Computed values

| Crystal | Symmetry | Case | Theory | Remark | Result | observed |
|---|---|---|---|---|---|---|
| Ti2InC | P63/mmc | - | vdW-DF3-opt2 | - | volume per atom 14.8 Å³ per atom | - |
| RbTi<sub>2</sub>P<sub>3</sub>O<sub>12</sub> | R-3c | - | vdW-DF3-opt2 | - | volume per atom 13.3 Å³ per atom | volume = 12.97 Å³/atom (295 K, diffraction) |
| barium zinc tungstate (Ba<sub>2</sub>ZnWO<sub>6</sub>) | Fm-3m | - | MS2 | - | cell parameter a 8.103 Å | a = 8.116 Å |
| AgYbGe | P-62m | - | GGA-PBE | - | ΔH<sub>f</sub> -0.50 eV atom⁻¹ | - |
| ε-FeSi | P213 | - | r2SCAN+rVV10 | - | volume per atom 10.9 Å³ per atom | - |
| hcp dysprosium | P6<sub>3</sub>/mmc | - | rVV10 | - | volume per atom 31.8 Å³ per atom | volume = 31.52 Å³/atom (diffraction) |
| tetragonal Fe2B | I4/mcm | - | vdW-DF-cx | - | magnetic moment 1.16 μB/atom | saturation moment per atom = 1.27 μB (0 K, absolute saturation) |
| wolframite-type manganese molybdate | - | - | r2SCAN0 | - | calculated energy band gap 3.86 eV | - |
| CTGS (Ca<sub>3</sub>Ga<sub>3</sub>TaSi<sub>2</sub>O<sub>14</sub>) | P321 | - | HSE06 | - | static dielectric constant ε<sub>0</sub> 26.8 | static permittivity = 17.2 (langasite type, single crystal, along a, 290 K) |
| Re<sub>2</sub>P | Pnma | - | r2SCAN+D4 | - | volume per atom 13.6 Å³ per atom | volume = 13.62 Å³/atom (diffraction) |
| TmPt3 | Pm-3m | - | optB86b-vdW | 4f moments left out | magnetic moment 0.00 μB/atom | - |
| ordered chalcopyrite zinc tin phosphide | - | - | HSE06 | - | bulk modulus B<sub>0</sub> 73 GPa | bulk modulus = 69.4 GPa (chalcopyrite, 298 K) |
| hcp cadmium | P6<sub>3</sub>/mmc | - | PBE0, Reuss's bound, as under hydrostatic pressure | - | bulk modulus B<sub>0</sub> 48 GPa | bulk modulus = 46.7 GPa (298 K, isothermal) |
| filled skutterudite EuRu$_{4}$Sb$_{12}$ | - | - | HSEsol | perhaps far from converged in the k-mesh | Debye characteristic temperature 291 K | Debye temperature = 262 K (filled skutterudite, single crystal, calorimetric, fitted together with an Einstein mode) |
| ZnSO<sub>4</sub>·7H<sub>2</sub>O | P2<sub>1</sub>2<sub>1</sub>2<sub>1</sub> | - | r2SCAN+D4 | - | bulk modulus B<sub>0</sub> 29 GPa | - |
| BaKB<sub>5</sub>O<sub>9</sub> | P2<sub>1</sub>/c | - | HSE06 | - | calculated energy band gap 6.68 eV | - |
| MnPb<sub>2</sub>O<sub>4</sub> | P-42<sub>1</sub>c | - | optB88-vdW | - | ΔH<sub>f</sub> -1.60 eV atom⁻¹ | - |
| Heusler SnTiPd<sub>2</sub> | - | - | SCAN | - | magnetic moment 0.00 μB/atom | - |
| EuIrGe3 | I4mm | - | BEEF-vdW | - | orientation-averaged shear modulus G 39.7 GPa; effective isotropic Young modulus Y 103 GPa; effective isotropic Poisson ratio 0.296; single-crystal elastic constant C11 146 GPa; single-crystal elastic constant C12 41.2 GPa; single-crystal elastic constant C13 60.2 GPa | - |
| indium hydroxide (In(OH)<sub>3</sub>) | R-3 | - | HSEsol | - | ΔH<sub>f</sub> -1.37 eV atom⁻¹ | In(OH)3 (Im-3): formation enthalpy = -895 kJ/mol, or -1.33 eV/atom (298 K) |
| cubic niobium nitride | - | - | r²SCAN | - | cell parameter a 4.411 Å | a = 4.4 Å (fcc) |
| CaTa2O6 | Pnma | - | r2SCANh | - | ΔH<sub>f</sub> -3.30 eV atom⁻¹ | - |
| CsOs2O6 | Fd-3m | - | vdW-DF-cx | - | magnetic moment 0.00 μB/atom | - |
| rock-salt CaTe | Fm-3m | - | OFR2 | - | volume per atom 31.4 Å³ per atom | volume = 31.93 Å³/atom (diffraction) |
| orthorhombic europium manganite | - | - | HSE06 | - | volume per atom 11.7 Å³ per atom | volume = 11.67 Å³/atom (diffraction) |
| cadmium chromium selenide spinel | - | - | r2SCAN, Reuss's bound at 300 K | - | bulk modulus B<sub>0</sub> 71 GPa | bulk modulus = 81 GPa (powder, 300 K, synchrotron XRD in helium) |
| monoclinic cupric oxide | - | - | PBE+D3 | without LO-TO splitting | highest phonon wavenumber at q = 0 (without LO–TO splitting) 530 cm⁻¹ | highest zone-centre phonon = 633.5 cm⁻¹ (monoclinic tenorite, powder, in situ Raman) |
| antifluorite K2Se | Fm-3m | on the r2SCAN+rVV10 structure | HISS | - | calculated energy band gap 3.41 eV | - |
| PrPt | Pnma | - | AM05 | - | cell parameter a 7.302 Å; lattice constant b 4.573 Å; cell length c 5.682 Å | - |
| monoclinic chromium(II) sulfide | - | - | r2SCANh | - | calculated energy band gap 1.42 eV | - |
| Sc5Si3 | P63/mcm | - | LDA | - | ΔH<sub>f</sub> -0.83 eV atom⁻¹ | formation enthalpy = -719.1 kJ/mol (solute-solvent drop calorimetry at 1473 K) |
| AlB2-type TaB2 | P6/mmm | - | SCAN | - | volume per atom 9.0 Å³ per atom | volume = 8.93 Å³/atom (diffraction) |